Calculations on TaW₄Mo₃ (space group Cmmm, No. 65) (uniaxially strained by +2% along [010]) with DFT (LDA) yield an electronic DOS in a window of about ±0.2 eV centered on the Fermi energy of 0.480 states/eV per atom. Calculations on wurtzite gallium antimonide with DFT-PBEsol yield a V/N of 29 Å³/atom. Calculations on HfTi₂NbSi₈ (space group Amm2, No. 38) with DFT-PBE yield a V/N of 15 Å³/atom. With DFT-PBE, we obtain for Ti₂VPtAl₄ (space group Pmmm, No. 47) (pressure: 4 GPa) an electronic DOS in a window of about ±0.2 eV centered on the Fermi energy of 0.679 states/eV per atom, a spin polarization near EF of 43.47 % and a largest on-site spin moment of 0.943 Bohr magnetons. With HSE06@PBE, we obtain for GaAlO3 (space group Cm) (-1.6% biaxial strain in the (001) plane) a theoretical min. direct gap of 5.077 eV. Experimentally, GaAlO3 (alloy, R-3c) has a band gap of 6.45 eV (film, XPS energy-loss onset). Calculations on Pb₃Zn₃TeS₂Se₃ (space group P31m, No. 157) with DFT-PBE (remark: without LO-TO splitting) yield a top zone-centre optical mode of 281 1/cm. With DFT (LDA), we obtain for Al3PAs2 (space group I-4m2) a theoretical electronic band gap of 1.4 eV. Calculations on Ga₄AlN₅ (space group I4̄, No. 82) with HSE06@PBE yield a theoretical min. direct gap of 3.513 eV. Experiment gives Al0.2Ga0.8N (alloy, P63mc) an optical gap of 3.88 eV (film, 298 K, n-type, on sapphire, transmission cut-off near 320 nm, optical transmission). With HSE06@PBE, we obtain for hafnium germanate (space group Cmmm, No. 65) a theoretical min. direct gap of 3.426 eV. With DFT (LDA), we obtain for HZO (space group Pc, No. 7) (-2% biaxial strain parallel to (100)) an a-axis length of 5.136 angstrom, a b lattice parameter of 5.056 angstrom, a lattice parameter c of 5.116 angstrom, a density of 8.454 g cm⁻³, a mean nearest-neighbour distance of 2.053 angstrom and a shortest center-to-vertex distance in the O coordination polyhedron of 2.024 angstrom. Calculations on Sn₄GeSi₇ (space group Pm, No. 6) (-2% biaxial strain parallel to (001)) with DFT-PBEsol yield a longest Ge–neighbour distance in the first coordination sphere of 2.614 angstrom and a relative change in the (001) interplanar spacing of 0.929 %. With SevenNet-0 (machine-learned potential), we obtain for monoclinic InGaO₃ (space group C2/m, No. 12) a V/N of 12 Å³/atom. As measured, InGaO3 (P63/mmc) has a volume of 11.42 Å³/atom (diffraction). Calculations on zinc blende cadmium sulfide (space group F4̄3m, No. 216) with DFT-PBEsol (remark: doubtful) yield an average electronic part of the relative permittivity of 6.479 and a n_avg (long-wavelength limit, mean over directions) of 2.545. Measurements on CdS (F-43m) find an electronic permittivity of 5.27 (zincblende) and a refractive index of 2.5 (hawleyite, at 589 nm). Calculations on TiFe₆Si₆ (space group P6/mmm, No. 191) with DFT-PBE yield a V/N of 12 Å³/atom. Calculations on Ge3Si3N8 (space group P-6) (+1.2% biaxial strain in the (0001) plane) with PBE0@PBE yield a theoretical min. direct gap of 4.952 eV. With DFT-PBE, we obtain for Al4PAs3 (space group I-42m) (on the lattice of Ga4PAs3) a mean nearest-neighbour distance of 2.434 angstrom and a mean bond length between the Al site and its 4 nearest neighbours of 2.462 angstrom. With RPBE, we obtain for YAgOTe (space group P3m1, No. 156) an electronic DOS in a window of about ±0.2 eV centered on the Fermi energy of 0.269 states/eV per atom and a ⟨vF⟩ of 2.879 10⁵ m/s. Calculations on Bi5SbS6 (space group P3m1) with PBE+D3(BJ) yield a ΔHf of -0.4 eV atom⁻¹. With DFT-PBE, we obtain for Ba₂AgSb (space group Fm3̄m, No. 225) (+1% biaxial strain parallel to (110)) a minimum optical phonon frequency ω_min at the Γ point (imaginary modes negative) of 51.06 1/cm. With DFT (r2SCAN), we obtain for MnAu₂ (space group I4/mmm, No. 139) an electronic DOS in a window of about ±0.2 eV centered on the Fermi energy of 0.313 states/eV per atom, a ⟨vF⟩ of 8.758 10⁵ m/s, a spin polarization near EF of -12.60 % and a largest on-site spin moment of 4.030 Bohr magnetons. As measured, it has an ordered moment of 3.6 μB (powder, for Mn, 0 K, neutron diffraction). With HSE06@PBE, we obtain for MgSn₂O₃ (space group Cmc2₁, No. 36) a theoretical electronic band gap of 1.8 eV. With DFT-PBEsol, we obtain for silicon-III (+3% biaxial strain parallel to (001)) (remark: without LO-TO splitting) a top zone-centre optical mode of 433 1/cm. Experimentally, unstrained Si (Fd-3m) has a highest zone-centre phonon of 520 cm⁻¹ (Raman scattering). With PBE+D3(BJ), we obtain for In₂Ga₆Se₅S₃ (space group P3m1, No. 156) (+1.6% strain along [112̄0], no Poisson relaxation) a theoretical min. direct gap of 0.631 eV. Calculations on indium nitride (space group P6̄m2, No. 187) with r²SCAN+D4 yield a V/N of 13 Å³/atom. Experimentally, InN (P63mc) has a volume of 15.39 Å³/atom (diffraction). Calculations on CoPdSi₂ (space group P2₁, No. 4) (-4.5% (001) biaxial strain, out-of-plane dimension fixed) with revTPSS yield an electronic DOS in a window of about ±0.2 eV centered on the Fermi energy of 0.362 states/eV per atom. With DFT (r2SCAN), we obtain for InGaS₃ (space group C2/m, No. 12) a theoretical electronic band gap of 1.3 eV. Experiment gives InGaS3 (P61) a band gap of 2.73 eV (imaging spectroscopic ellipsometry). With SevenNet-0 (machine-learned potential), we obtain for LaAlO3 (space group Imma) (+2.25% shear strain between [100] and [010]) an energy relative to the unstrained structure of 1.315 meV atom⁻¹ and a τ_shear of 2.022 GPa. Calculations on CaHfO₂F₂ (space group R3m, No. 160) with SevenNet-0 (machine-learned potential) yield a minimum optical phonon frequency ω_min at the Γ point (imaginary modes negative) of 125.7 1/cm. Calculations on Tl₃SbS₃ (space group R3m, No. 160) (under +6.75% shear between [0001] and [11̄00]) with DFT (r2SCAN) (remark: doubtful: the k-points may have missed a band edge, or a crossing of bands) yield a conduction-band effective mass of 0.31 m_e. In experiments on unstrained Tl3SbS3 (R3m), the electron mass is 0.12 m_e (10 K, from exciton line shapes in wavelength-modulated reflection). Calculations on LiAg3Pd2H4 (space group Amm2) (+2% uniaxial strain along [100]) with DFT (r2SCAN) yield an electronic DOS in a window of about ±0.2 eV centered on the Fermi energy of 0.110 states/eV per atom. With DFT (LDA), we obtain for SnSi5Ge6 (space group Pmm2) (+0.75% uniaxial strain along [010]) a theoretical min. direct gap of 0.208 eV. Calculations on InSbSeTe₂ (space group R3m, No. 160) with PET-OMat-S+D3(BJ) (machine-learned potential) yield an elastic stiffness coefficient c44 of 7.97 GPa.